Computed values

At the rev-vdW-DF2 level, AlZnSr2 [R3m] shows a density of states within about 0.2 eV of the Fermi level of 1.006 states/eV per atom and a mean Fermi velocity of 3.262 10⁵ m/s.
According to r²SCAN, Heusler SnPd2Sc [Fm-3m] (+3% uniaxial strain along [001]) has a resistivity from phonons at 300 K (in the basal plane) of 50.89 μΩ cm, a resistivity from phonons at 300 K (along c) of 46.40 μΩ cm, an electron-phonon coupling constant λ of 0.783 and an electrons' mean free path at 300 K of 3.538 nm. As measured, unstrained SnPd2Sc (Fm-3m) has an electron–phonon coupling constant of 0.52 (polycrystal, by McMillan's formula, inverted McMillan formula from Tc and the Debye temperature). As measured, unstrained SnPd2Sc (Fm-3m) has a resistivity of 86.38 μΩ cm (polycrystal, 300 K, ac van der Pauw four-probe).
According to PET-OMat-S+D3(BJ) (machine-learned potential), In2CuAgTe4 [I-4] has a volume of 32 Å³/atom.
At the sX-LDA level, H [P6_3/mmc] (at 2 GPa) shows a lowest optical phonon at the zone centre (negative if imaginary) of -267.1 cm⁻¹.